Calculated properties

Ca1 Ni4 O6 [Cmcm, #63]
functional: r²SCAN
volume: 9.7 Å³/atom

In1 S1 Te1 [Pc, #7]
functional: r2SCAN+rVV10
volume: 27.7 Å³/atom

Ag3F5 [C2/m]
functional: r²SCAN
volume: 14.9 Å³/atom

Al4 O15 Sr6 Y2 [P2/c, #13]
functional: r²SCAN
volume: 14.3 Å³/atom

ZrTa2B6 [P6/mmm]
functional: r²SCAN
volume: 9.5 Å³/atom

C14 NbMn2
functional: r²SCAN
volume: 14.7 Å³/atom

Nb1 Ti2 Zn1 [F-43m, #216]
functional: r²SCAN
volume: 16.7 Å³/atom

vacancy-ordered double perovskite Cs2WCl6 [Fm-3m, #225]
functional: r²SCAN
volume: 31.1 Å³/atom
experimental value: volume 29.87 Å³/atom (293 K, diffraction)

Cd1 F4 In2 [I4/mmm, #139]
functional: rev-vdW-DF2
volume: 17.2 Å³/atom

Hf1 Sc1 [P-6m2, #187]
functional: r²SCAN
volume: 23.2 Å³/atom

F5 Na1 Te1 [Pbcm, #57]
functional: r2SCAN+rVV10
volume: 14.1 Å³/atom
experimental value: F5 Na1 Te1 (Pnma): volume 15.44 Å³/atom (diffraction)

Fe5 Mn1 [P4/mmm, #123]
functional: r²SCAN
volume: 12.0 Å³/atom